Formula & Symmetry & Functional & Mean atomic volume [Å3/atom] & experimental value \\
\hline
Y3Mg3CuAgAl & P-6 & r2SCAN & 22.9 & - \\
Cs2Ni3PuF12 & C2/m & r2SCAN+U & 16.5 & - \\
monoclinic Sr-Ce-Th-Bi compound Sr3Ce2ThBi6 & C2/m & r2SCAN+rVV10 & 36.3 & - \\
rhombohedral Sc-Zr-Zn compound Sc2Zr3Zn2 & R3m & r2SCAN & 20.7 & - \\
monoclinic sodium uranium vanadium oxide Na2UV2O6 & C2/m & r2SCAN+U & 13.0 & - \\
triclinic C12H4CoS12 & P-1 & r2SCAN+rVV10 & 14.9 & - \\
tetragonal Y-Au-Ga-Al compound Y2Au4GaAl3 & P-4m2 & r2SCAN & 19.5 & - \\
cubic potassium metaantimonate & - & r2SCAN & 14.8 & volume 14.75 Å³/atom (diffraction) \\